Computed values

Task: estimate the DFT (PBEsol) result for an ordered In₀.₂₅Ga₀.₇₅As₀.₂₅Sb₀.₇₅(112̄0) slab in R3m, rhombohedral (thickness t = 4.3 Å).
Answer: calculated band-gap energy 1.1 eV

Q: What does hybrid DFT (HSE06) give for the (11-20) surface of Co3PdNi in R3m (8.9 Å film) (remark: doubtful: the run may have ended in a false, metastable or unconverged electronic or spin state)?
A: The work function is 4.4 eV.

Task: estimate the hybrid DFT (HSE06) result for Ba substituting for K in K2Pb2Ge2O7 in P-3 (1 in 6).
Answer: calculated largest Eg near the Fermi energy 4.009 eV and calculated HOMO-LUMO gap 0.000 eV

Q: What does hybrid DFT (HSE06) give for a neutral Si vacancy (next to 4 Si) in a sheet of Si2Te (24-atom cell) (remark: doubtful)?
A: The work function is 4.8 eV.

Task: estimate the DFT (r2SCAN) result for Bi₂TeSeS in C2/m, monoclinic.
Answer: hole effective mass (harmonic mean over directions) 0.317 m_e

Q: What does DFT (PBEsol) give for Al7GaN4P4 in P1 (remark: doubtful: it relaxed to a cell whose proportions differ from the given one's by over 8%)?
A: The average volume per atom is 15 Å^3/atom.

Task: estimate the vdW-DF2 result for an atomically thin sheet of YbOBr in P4/nmm, tetragonal (layer count 3) (remark: 4f levels left out).
Answer: conduction band minimum below the vacuum level 3.5 eV

Task: estimate the DFT (r2SCAN) result for a neutral antimony vacancy (V_Sb) in Sc₆Sb₂P in P6̄2m, hexagonal (27 atoms/cell).
Answer: average outward movement of the atoms coordinating the defect site 0.012 Å and maximum atomic displacement in the host lattice 0.113 Å

Task: estimate the r2SCAN+SOC result for a La₂PdIn₂(0 1 0) slab in C2/m, monoclinic (thickness t = 8.0 Å) (remark: doubtful: it includes the strain energy of another functional's geometry).
Answer: surface energy σ 0.9 J/m^2

Measurements on MgTe (P63mc) find a volume of 32.42 Å³/atom (diffraction).
Q: What does DFT (LDA) give for MgTe in R3̄m, rhombohedral?
A: The average volume per atom is 31 Å^3/atom.

Task: estimate the hybrid DFT (HSE06) result for a substitutional iridium impurity at the platinum site (Ir_Pt) in HfPtSi in Pnma, orthorhombic (substituted fraction x = 1/8).
Answer: calculated HOMO-LUMO gap 0.000 eV

Q: What does HISS give for the (010) surface of Cu2O3 in Fdd2 (11.9 Å film)?
A: The conduction band minimum below the vacuum level is 6.5 eV.

Q: What does r2SCAN+SOC give for BaAg6P2 in P4/mmm?
A: The electronic DOS in a window of about ±0.4 eV centered on the Fermi energy is 0.230 states/eV per atom.

Task: estimate the DFT (r2SCAN) result for LaGa₃ in C2/m, monoclinic.
Answer: enthalpy of formation -0.7 eV per atom

Task: estimate the r2SCAN+rVV10+SOC result for Ta₄Nb₃WIr₂ in Amm2, orthorhombic (remark: doubtful: it includes the strain energy of another functional's geometry).
Answer: enthalpy of formation -0.3 eV per atom

Q: What does r2SCAN+SOC give for a substitutional lead impurity at the indium site (Pb_In) in InCoF₆ in R3̄, rhombohedral (substituted fraction x = 1/4) (remark: doubtful: the run may have ended in a false, metastable or unconverged electronic or spin state)?
A: The electronic DOS in a window of about ±0.4 eV centered on the Fermi energy is 0.235 states/eV per atom.

Task: estimate the DFT (LDA) result for Y2PtGa2 in C2/m (remark: doubtful: it includes the strain energy of another functional's geometry).
Answer: enthalpy of formation -0.9 eV per atom

Task: estimate the DFT (PBEsol) result for a Sr₄ZnIn₃(1 1 0) slab in P4/mmm, tetragonal (thickness t = 13.9 Å).
Answer: surface energy σ 0.6 J/m^2

Q: What does DFT (PBEsol) give for Y₆PSb₅ in C2/m, monoclinic?
A: The calculated band-gap energy is 0.0 eV.

Task: estimate the PET-OMAD-S (machine-learned potential) result for Nb₅Pd₄Au in P4/mmm, tetragonal.
Answer: softest optical mode frequency at q = 0 (negative if unstable) 48.67 1/cm

Task: estimate the DFT (PBEsol) result for HfZn₃Ga₃ in R3̄m, rhombohedral.
Answer: electronic DOS in a window of about ±0.4 eV centered on the Fermi energy 0.293 states/eV per atom, modulus of rigidity (Hill average) 51.05 GPa, Young's modulus E in the Hill approximation 128.5 GPa, elastic modulus C11 189.4 GPa, elastic modulus C12 57.85 GPa and elastic modulus C13 38.45 GPa

Task: estimate the hybrid DFT (HSE06) result for RbCl₃ in R3̄m, rhombohedral.
Answer: calculated largest Eg near the Fermi energy 4.024 eV and calculated HOMO-LUMO gap 4.024 eV

Q: What does DFT (LDA) give for a substitutional lead impurity at the arsenic site (Pb_As) (5-fold site) in Ca₂Ni₃As₄ in P4mm, tetragonal (substituted fraction x = 1/16)?
A: The electronic DOS in a window of about ±0.4 eV centered on the Fermi energy is 0.525 states/eV per atom.

Task: estimate the DFT (LDA) result for a neutral indium-on-phosphorus antisite (In_P) (site 2 of 3) in ordered InP₀.₅Sb₀.₅ in Pm, monoclinic (pure-element reservoirs, 24-atom supercell) (remark: doubtful: it includes the strain energy of another functional's geometry).
Answer: defect formation energy 1.4 eV

Q: What does BEEF-vdW give for a neutral Mg vacancy in MgPd4Sb in C2/m (36-atom cell, from the pure elements) (remark: doubtful: it includes the strain energy of another functional's geometry)?
A: The defect formation energy is 1.6 eV.

Task: estimate the hybrid DFT (HSE06) result for a neutral In vacancy (site 2 of 3) in In3Ga5N8 in Pm (32-atom cell).
Answer: calculated largest Eg near the Fermi energy 1.016 eV, calculated HOMO-LUMO gap 1.016 eV, net spin magnetic moment per cell 3 μB and max. atomic spin moment ms 0.701 μB

Task: estimate the PET-OMat-S (machine-learned potential) result for ZnIn₂SeS₃ in Cm, monoclinic.
Answer: shear sound speed (polycrystalline) 2.157 km/s and Debye temperature from elastic wave velocities 242.5 K

Task: estimate the DFT (PBEsol) result for a Li₂UBr₆(1 1 0) slab in C2/m, monoclinic (thickness t = 11.3 Å).
Answer: net magnetic moment μ 0.2 μB per atom

Task: estimate the DFT (r2SCAN) result for hP12-WB2 in P63/mmc.
Answer: electronic DOS in a window of about ±0.4 eV centered on the Fermi energy 0.259 states/eV per atom

Q: What does hybrid DFT (HSE06) give for Ca₃MgO₄ in Pmmm, orthorhombic?
A: The calculated largest Eg near the Fermi energy is 5.636 eV and the calculated HOMO-LUMO gap is 5.636 eV.

Task: estimate the r2SCAN+SOC result for a Pd₄CuAl₃(1 1 0) slab in P4/mmm, tetragonal (thickness t = 4.3 Å).
Answer: work function 4.7 eV

Task: estimate the DFT (PBEsol) result for ScBi₃S₆ in P2₁/m, monoclinic.
Answer: electron effective mass 0.40 m_e